DFT results

monoclinic Sr$_{2}$RhSe$_{3}$F [Pc] was studied in r2SCAN, where its V/N equals 23.7 Å³/atom. monoclinic Mn$_{5}$Fe [C2/m] was studied in r2SCAN, where its V/N equals 13.4 Å³/atom. monoclinic VCrGe$_{2}$ [P2$_{1}$/c] was studied in r2SCAN, where its V/N equals 15.4 Å³/atom. Within r2SCAN, tetragonal tellurium dioxide [P4$_{2}$/mnm] is found to have a V/N of 14.5 Å³/atom. In the lab, it shows a volume of 14.50 Å³/atom (diffraction). monoclinic ZnBe$_{4}$Te$_{5}$ [P2$_{1}$] was studied in r2SCAN+rVV10, where its V/N equals 23.4 Å³/atom. monoclinic TiTaBi$_{2}$ [Cm] was studied in r2SCAN+rVV10, where its V/N equals 22.4 Å³/atom. orthorhombic Cr$_{2}$CoGa [Pmma] was studied in r2SCAN, where its V/N equals 12.5 Å³/atom. InSnSiN3 [Pnma] was studied in r2SCAN+rVV10, where its V/N equals 14.1 Å³/atom. tetragonal HfMoFe$_{4}$Ga$_{2}$ [P4/mmm] was studied in r2SCAN, where its V/N equals 13.6 Å³/atom. Within r2SCAN, triclinic Li$_{3}$CoFeS$_{4}$ [P1] is found to have a V/N of 18.3 Å³/atom. Within r2SCAN, Pb3In4O12 [R3] is found to have a V/N of 13.0 Å³/atom. Within r2SCAN+U, cubic Fe$_{3}$GaO$_{6}$ [Ia-3] is found to have a V/N of 10.3 Å³/atom. triclinic SbBSeS$_{3}$ [P-1] was studied in r2SCAN+rVV10, where its V/N equals 24.0 Å³/atom. Within r2SCAN+U+rVV10, monoclinic Hg$_{2}$MnF$_{6}$ [C2/c] is found to have a V/N of 13.6 Å³/atom. orthorhombic Pt$_{2}$NiIn [Cmcm] was studied in r2SCAN, where its V/N equals 15.3 Å³/atom. Within r2SCAN, monoclinic HfNbSi$_{2}$ [P2$_{1}$/m] is found to have a V/N of 16.1 Å³/atom.